DFT results

[DFT (PBEsol)] BeZn4SSe4 (No. 160): mean atomic volume = 20.6 A^3/atom
[hybrid DFT (HSE06)] TiMnRhSi (No. 216): mean atomic volume = 12.5 A^3/atom
[hybrid DFT (HSE06)] Sc6NiRu2Ir3 (No. 12), uniaxially strained by +3% along [010]: mean atomic volume = 16.5 A^3/atom
[MACE-MPA-0 (machine-learned potential)] InAl4As2P3 (No. 160): mean atomic volume = 22.8 A^3/atom
[HSEsol] CrCuTe4 (No. 10), biaxial ε∥ = +1.5%, (100) plane: mean atomic volume = 26.2 A^3/atom
[r²SCAN+D3(BJ)] ZrReSn2S8 (No. 12): mean atomic volume = 22.5 A^3/atom
[hybrid DFT (HSE06)] beta-cobalt(II) pyroarsenate (No. 12), at 15 GPa (remark: doubtful: the cells may be in different spin or electronic states, so their differences needn't come from the stated change): mean atomic volume = 10.7 A^3/atom [measured: Co2As2O7 (P-1) at ambient pressure: volume 11.81 Å³/atom (295 K, diffraction)]
[PET-MAD-S 1.6 (machine-learned potential)] RaCd2P2 (No. 164): mean atomic volume = 27.2 A^3/atom
[hybrid DFT (HSE06)] PbSi3C3Sn (No. 6): mean atomic volume = 15.6 A^3/atom
[PET-MAD-S 1.6 (machine-learned potential)] Al6PAs2Sb3 (P3m1): mean atomic volume = 25.7 A^3/atom
[hybrid DFT (HSE06)] TlGeI3 (No. 148): mean atomic volume = 46.3 A^3/atom
[DFT (r2SCAN)] double perovskite NaLa2TaO6, uniaxially strained by +2% along [100]: mean atomic volume = 14.0 A^3/atom
[MACE-MPA-0+D3(BJ) (machine-learned potential)] KLi2Bi (No. 59): mean atomic volume = 27.4 A^3/atom
[PET-OMAD-S (machine-learned potential)] CSi7 (No. 25): mean atomic volume = 17.1 A^3/atom
[hybrid DFT (HSE06)] ScIrGa2 (No. 63), at 6 GPa: mean atomic volume = 16.1 A^3/atom
[SevenNet-l3i5+D3(BJ) (machine-learned potential)] KRbCaZn2Se4 (No. 8): mean atomic volume = 26.8 A^3/atom
[DFT (r2SCAN)] CsKMgSe2 (No. 119): mean atomic volume = 35.3 A^3/atom
[rVV10] In6Te3Se2S (No. 1): mean atomic volume = 30.7 A^3/atom
[r²SCAN+D3(BJ)-ATM] cubic boron monoarsenide (No. 216): mean atomic volume = 13.6 A^3/atom [measured: volume 13.63 Å³/atom (diffraction)]
[r²SCAN+D3(BJ)] Sc3BiSe4Cl4 (No. 8): mean atomic volume = 26.3 A^3/atom
[TM] chalcopyrite magnesium silicon arsenide: mean atomic volume = 23.1 A^3/atom
[hybrid DFT (HSE06)] ordered Cd0.75Zn0.25Te (No. 8): mean atomic volume = 33.7 A^3/atom
[DFT (PBEsol)] GeTiO4 (No. 65): mean atomic volume = 10.0 A^3/atom
[SevenNet-0 (machine-learned potential)] CuAuSn (I4mm): mean atomic volume = 18.4 A^3/atom